Computed values

V3B2 in P4/mbm, (101) surface, 9.2 Å film by BEEF-vdW (remark: doubtful: it includes the strain energy of another functional's geometry) → E_surf 3.92 J/m^2
Rb2CaSn in Cmcm by optB88-vdW → ΔEf -0.23 eV atom⁻¹
HgInPSe(11-20) in R3m, thickness t = 12.6 Å by HISS → E_vac − E_VBM 6.02 eV
Y3Si in Pnma, Vac_Si^× center, 32-atom cell, Y-rich growth conditions by r2SCAN+rVV10 (remark: doubtful: it includes the strain energy of another functional's geometry) → formation energy 0.81 eV
Cs3Ag2Cl3Br2(100) in I4/mmm, thickness t = 7.7 Å by PBEsol → calculated energy band gap 2.24 eV
Cs5AuP2 in R-3m by PBEsol → ΔEf -0.35 eV atom⁻¹
RaCdSbF in P4/nmm, Cd_Sb^× center, supercell size: 32 atoms by r2SCAN → average outward breathing displacement of the defect's nearest neighbours -0.068 angstrom, displacement d_max of the most displaced host atom 0.076 angstrom
Hf3TiSe8 in P-3m1, As_Se center (site 3 of 4), substitution level 1/24 by PET-OMat-S+D3(BJ) (machine-learned potential) → ΔE_sub 1.59 eV
Tl2ZrBr6 in R-3, free-standing 2D crystal, layer count 3 by HSE06 → CBM depth below vacuum 3.70 eV
K3Pt2O4 in Cmcm, Vac_Pt^× center (site 2 of 2), supercell size: 36 atoms by PBEsol → electronic density of states near the Fermi level (within about 0.4 eV) 0.668 states/eV per atom
Ta3Nb2N5 in P-6m2 by PET-MAD-S 1.6 (machine-learned potential) → ΔEf -1.36 eV atom⁻¹
MgZn7S4Se4 in P3m1 by PET-OMat-S (machine-learned potential) → bulk elastic modulus 60 GPa
Rb5Cl4I in I4/mmm by r2SCAN → ΔEf -2.11 eV atom⁻¹
MgCd5Se4Te2 in P3m1, Bi substituting for Se (site 3 of 4), 1 in 12 by r2SCAN → lattice parameter a 4.429 angstrom, lattice constant c 21.90 angstrom, mean distance between the dopant and its 4 nearest neighbours 2.854 angstrom, relative change in volume per atom 1.543 %
In2Ga2S3Se in Cm by LDA → mh* (harmonic average over directions) 0.314 m_e
CdZnSe2(11-20) in R3m, thickness t = 4.1 Å by HSE06 → calculated Eg^dir 3.035 eV [lab value: bulk CdZnSe2 (alloy, F-43m): band gap = 2.1 eV (experimental value quoted from Adachi's 2009 compilation)]